Calculated properties

Task: estimate the a learned potential, on slabs that it relaxed and DFT didn't result for Hf₃Fe₂Si₃ [Cmcm].
Answer: mean surface energy γ of the equilibrium morphology (slabs relaxed by ML force field, not by DFT) 2.44 J m-2, relative area of the predominant {hkl} family on the equilibrium crystal shape (ECS), from MLIP-optimized slabs without DFT reoptimization 21 %, Wulff shape flatness (MLIP-relaxed slabs, no DFT relaxation) 1.168, elongation of the equilibrium crystal shape from slabs relaxed with a machine-learned potential rather than DFT 1.01 and sphericity of the equilibrium crystal shape from slabs relaxed with a machine-learning potential rather than DFT 0.96

Task: estimate the r²SCAN result for Sc₄As₃S [Cmmm] (face: (2 0 1)).
Answer: E_surf of the energetically most favourable (201) termination 0.68 J m-2 and Φ_(201) (most stable termination) 3.67 eV

Task: estimate the r²SCAN result for the (110) facet of Ru₃Si [P4/mmm].
Answer: surface energy γ 2.49 J m-2

Task: estimate the r2SCAN+U result for La₈Cu₇CrO₂₄ [Pm3̄m].
Answer: E_f -2.35 eV/atom

Q: What does r²SCAN give for Y₂Au₂In [P4/mbm]?
A: The D_calc is 9.74 g/cm^3, the energy relative to competing phases is -9 meV/atom, the atomization energy per atom is 4.41 eV/atom and the N(EF) is 0.63 per eV per atom.

Q: What does r²SCAN give for tetragonal bilayer strontium ruthenate (remark: the magnetic order is undecided)?
A: The magnetic moment is 0.34 Bohr magnetons per atom.

Task: estimate the HSE result for LiSn₂P₃O₁₀ [P2₁/c].
Answer: E_f -2.09 eV/atom

Task: estimate the r2SCAN+rVV10 result for the (001) facet of LaRhGe [P4/nmm].
Answer: WF 2.42 eV

Task: estimate the r²SCAN result for the (110) facet of MoSi2-type Hf₂Cu [I4/mmm].
Answer: molecular H₂O adsorption energy (DFT, r2SCAN) -1.10 eV

Task: estimate the r²SCAN result for potassium auride (KAu) [Pm3̄m].
Answer: V/N 30.2 A^3/atom

Task: estimate the r2SCAN+rVV10 result for Ca₂BiCrO₆ [P2₁/c].
Answer: elastic shear modulus 81 GPa and Young's modulus E 209 GPa

Q: What does r2SCAN+rVV10 give for LaPd₃Se₄ [Pm3̄n]?
A: The elongation of the equilibrium morphology is 1, the equilibrium crystal shape (ECS) flatness is 1, the weighted surface energy of the Wulff shape is 0.859 J m-2, the formation energy at a particle size of 5 nm is -0.840 eV/atom and the Wadell sphericity of the Wulff polyhedron is 0.96.

Q: What does r²SCAN give for Li₆Al [R3̄m]?
A: The V/N is 18.4 A^3/atom.

Q: What does r²SCAN give for copper dissolved at low concentration in beta-tungsten monoboride?
A: The ΔH_sol(Cu) is 0.97 eV, the dissolution energy of copper at saturation is 0.97 eV, the Cu-induced volume change per dopant atom is -2.0 Å³ and the ΔH_sol(saturation) − ΔH_sol(elemental reference) is 0.00 eV.

In experiments on CuInSeS (alloy, I-42d), the band gap is 1.2 eV.
Q: What does HSE give for CuInSeS [I2₁2₁2₁]?
A: The calculated Eg (direct) is 1.01 eV and the calculated fundamental gap including spin–orbit effects is 0.97 eV.

Task: estimate the r²SCAN result for the (010) surface of wurtz-stannite Ag2HgGeS4 [Pmn21].
Answer: IP 5.61 eV

Task: estimate the RPBE result for the (1̄21) facet of Pd₇Au₄Cd [P1̄].
Answer: surface energy γ 0.86 J m-2

Task: estimate the r²SCAN result for a F interstitial in Zr₃Ge [P4₂/n].
Answer: binding energy of an extra fluorine atom to the host lattice 4.03 eV, relaxation volume Ω_rel of an interstitial fluorine atom 7.8 Å³ and change in total magnetization of the cell upon insertion of one F atom 0.39 Bohr magnetons

Q: What does r²SCAN give for BiSb2Te3 [P-3m1]?
A: The D_calc is 6.70 g/cm^3, the energy relative to competing phases is 58 meV/atom, the atomization energy per atom is 2.47 eV/atom and the N(EF) is 0.02 per eV per atom.

Q: What does r²SCAN give for the (2-10) surface of Mg2Zr5O12 [P1]?
A: The surface energy γ is 1.11 J m-2.

Task: estimate the the study of a defect (r2SCAN, against HSE06's band edges) result for a Fe interstitial in Bi₂ZrO₅ [Pnma].
Answer: mid-gap defect formation energy in the most favourable chemical-potential limit 1.68 eV and interstitial formation energy at mid-gap (elemental reference) 0.67 eV

Q: What does r²SCAN give for the (100) surface of Rb16Hg7NiF32 [Pmmm]?
A: The surface energy γ is 0.24 J m-2.

Q: What does r²SCAN give for HfTaN2 [Pbcm]?
A: The D_calc is 14.55 g/cm^3, the energy relative to competing phases is 100 meV/atom, the atomization energy per atom is 7.52 eV/atom and the N(EF) is 0.28 per eV per atom.

Task: estimate the r²SCAN result for the (102) facet of chalcopyrite lithium indium telluride [I4̄2d].
Answer: molecular H₂ adsorption energy (DFT, r2SCAN) -0.09 eV

As measured, AgBiI4 (alloy, Fd-3m) has a smallest direct gap of 1.8 eV (film, UV-vis absorption).
Q: What does HSE give for AgBiI4 [Imma]?
A: The calculated Eg (direct) is 2.10 eV.

Q: What does r²SCAN give for the (711̄) facet of Fe₁₃Ge₂ [C2/m]?
A: The surface energy γ is 2.19 J m-2.

Q: What does r²SCAN give for the (101̄) facet of Cu₁₉Sn₁₆ [P1]?
A: The surface energy γ is 0.90 J m-2.

Q: What does r²SCAN give for cadmium uranate (CdUO₄) [Cmmm]?
A: The D_calc is 8.05 g/cm^3, the energy relative to competing phases is -54 meV/atom and the atomization energy per atom is 5.64 eV/atom.

Q: What does r2SCAN+rVV10 give for Lu₃AlO₆ [R3̄]?
A: The DOS effective mass of electrons mde is 0.40 m0, the m*_DOS,h is 6.96 m0, the smallest splitting between the lowest and next conduction bands near the conduction band minimum is 0.52 eV, the lightest principal electron mass is 0.41 m0, the m*e along the heaviest axis is 0.41 m0 and the magnitude of the exchange splitting of the conduction band edge is 0.00 eV.

Q: What does r2SCAN+rVV10 give for Li₂TlBr₅ [Cm]?
A: The E_f is -1.07 eV/atom.

Task: estimate the r²SCAN result for HfSi2O6 [P42/mnm].
Answer: calculated band gap 3.93 eV

Q: What does HSE give for barium indium tantalate (Ba₂InTaO₆) [Fm3̄m]?
A: The calculated band gap is 5.95 eV.